DFT results

GGA-PBEsol predicts that stannite-type CZTS has an a-axis lattice constant of 5.374 Å, a unit-cell parameter c of 10.77 Å, a density of 4.693 g/cm³ and an average nearest-neighbor distance ⟨dNN⟩ of 2.301 Å. Experiment gives it a = 5.433, c = 10.837 Å (powder X-ray diffraction) and a density of 4.54 g/cm³ (kesterite, powder, measured density, not X-ray, direct density measurement).
PBE+D3(BJ) predicts that TaMoS4 [Pm, monoclinic] has a density of states N(E) averaged over approximately EF ± 0.2 eV of 0.443 states/eV per atom.